DFT results

Task: estimate the GGA-PBE result for orthorhombic NaYAu2 [Cmcm].
Answer: cell volume per atom 23 A^3/atom

Q: What does HSE06 hybrid DFT give for monoclinic Ni5O6 [C2/m]?
A: The HSE06 band gap is 1.60 eV.

Task: estimate the r2SCAN meta-GGA result for tetragonal Ca4ZnN6 [I4/mmm] (spin-unpolarized).
Answer: cell volume per atom 14 A^3/atom

Task: estimate the r²SCAN+U result for triclinic Fe2VSbO6 [P1].
Answer: density ρ 5.67 g/cm3 and formation energy with respect to competing phases 41 meV/atom

Q: What does GW (G0W0 from r²SCAN) give for cubic CsMgNbO4 [F-43m]?
A: The calculated bandgap is 6.6 eV.

Task: estimate the r2SCAN meta-GGA result for K2HfIrO6 [Fm-3m].
Answer: density ρ 7.09 g/cm3, formation energy with respect to competing phases -33 meV/atom and energy of cohesion 5.30 eV/atom

Q: What does r2SCAN meta-GGA give for orthorhombic Be3SiO5 [Cmc2_1]?
A: The net spin moment is 0.0 μ_B/atom.

Q: What does r2SCAN meta-GGA give for monoclinic CaAl2SiO6 [Cc]?
A: The electronic dielectric permittivity ε_el (r2SCAN meta-GGA) is 3.00.

Q: What does HSEsol give for rock-salt SnSe [Fm-3m]?
A: The E_f is -0.4 eV/atom.
In the lab, SnSe (Pnma) shows a formation enthalpy of -88.7 kJ/mol, or -0.46 eV/atom (298.15 K).

Task: estimate the r²SCAN+D4 result for orthorhombic BiCdO2I [Amm2].
Answer: density ρ 7.37 g/cm3

Task: estimate the r²SCAN linear response, Monte Carlo result for tetragonal CoFeF6 [P4/mmm].
Answer: Néel point calculated by the linear-response method 577 K

Task: estimate the HSE06 hybrid DFT result for BiF5 [C2/c].
Answer: calculated direct gap E_g^dir 4.36 eV

Task: estimate the HSE06 hybrid DFT result for RbNaTe [P63/mmc].
Answer: calculated direct gap E_g^dir 2.54 eV

Q: What does r²SCAN+rVV10 give for orthorhombic LiCoMoCl6 [Pnn2]?
A: The density ρ is 3.24 g/cm3, the formation energy with respect to competing phases is 41 meV/atom and the energy of cohesion is 3.63 eV/atom.

Task: estimate the r²SCAN+U result for orthorhombic CaMn2PdO6 [Cmmm].
Answer: calculated bandgap 0.1 eV

Task: estimate the r2SCAN meta-GGA result for Sr2C3ON4(CO3) [P1].
Answer: net spin moment 0.0 μ_B/atom

Task: estimate the r2SCAN meta-GGA result for Lu2HfO5 [P-1].
Answer: density ρ 9.81 g/cm3 and energy of cohesion 7.49 eV/atom

Task: estimate the r²SCAN+rVV10 result for monoclinic Gd(OH)2Cl·H2O [C2/m].
Answer: cell volume per atom 11 A^3/atom

Q: What does GGA-PBE give for hexagonal RuBe2 [P-62m]?
A: The bulk modulus B is 199 GPa.

Task: estimate the rev-vdW-DF2 result for monoclinic NH3Br [Cm].
Answer: net spin moment 0.0 μ_B/atom

Q: What does GGA-PBE give for orthorhombic VCrB3 [Cmcm]?
A: The density ρ is 5.59 g/cm3, the energy of cohesion is 6.31 eV/atom and the density of states at the Fermi level is 0.53 per eV per atom.

Q: What does r²SCAN linear response, Monte Carlo give for monoclinic Ni3Fe3Se5S3 [Cm] (transition: Curie)?
A: The Curie temperature from linear response is 978 K.

Q: What does r²SCAN+D3 give for orthorhombic BaCu2Se2 [Pnma]?
A: The E_f is -1.1 eV/atom.

Q: What does r²SCAN+rVV10 give for vacancy-ordered double perovskite K2SnCl6 [Fm-3m]?
A: The net spin moment is 0.0 μ_B/atom.

Q: What does r2SCAN meta-GGA give for monoclinic MnGaSiN3 [Cc]?
A: The E_f is -0.9 eV/atom.

Q: What does r²SCAN+U+rVV10 give for rhombohedral MnBr2 [R-3m]?
A: The calculated bandgap is 3.5 eV.
As measured, MnBr2 (P-3m1) has a band gap of 5.1 eV (film, 2 layers, 1.7 K, scanning tunnelling spectroscopy).

Q: What does GGA-PBE give for rhombohedral Li3Cr5Te8 [R-3m]?
A: The E_f is -0.4 eV/atom.

Q: What does r2SCAN meta-GGA give for trigonal Hg2TaAsO6 [P312]?
A: The net spin moment is 0.0 μ_B/atom.

Q: What does PBE0 give for orthorhombic GdScWO6 [Pna2_1]?
A: The net spin moment is 0.0 μ_B/atom.

Q: What does r²SCAN+U+rVV10 give for monoclinic Fe(OH)3·H2O [Pc]?
A: The site magnetic moment (max.) is 4.00 μ_B, the magnetisation μ_0M is 0.00 T and the energetic preference for ferromagnetism over the lowest-lying alternative ordering is -95 meV per magnetic atom.

Q: What does r²SCAN+U give for Cr2Ti3Nb2O13 [P2/m]?
A: The site magnetic moment (max.) is 2.81 μ_B and the magnetisation μ_0M is 0.00 T.

Q: What does GGA-PBE give for double perovskite Ba2LuBiO6?
A: The calculated direct gap E_g^dir is 1.58 eV.